First-principles data

orthorhombic AlGa₂N₃ [Immm], -1% [100] uniaxial strain by PET-MAD-S 1.6 (machine-learned potential) → volume 9 Å³ per atom
ScTaO4 [Pmn21] by SevenNet-l3i5 (machine-learned potential) → volume 20 Å³ per atom
trigonal Al₃CuIrMo₃ [P3m1], (0001) plane strained biaxially by -2% by PET-MAD-S 1.6 (machine-learned potential) → volume 15 Å³ per atom
rhombohedral copper chromium disulfide (CuCrS₂) [R3m], (0001) plane strained biaxially by +1% by GGA-PBEsol → volume 16 Å³ per atom [experiment: unstrained CuCrS2 (R3m): volume = 16.35 Å³/atom (diffraction)]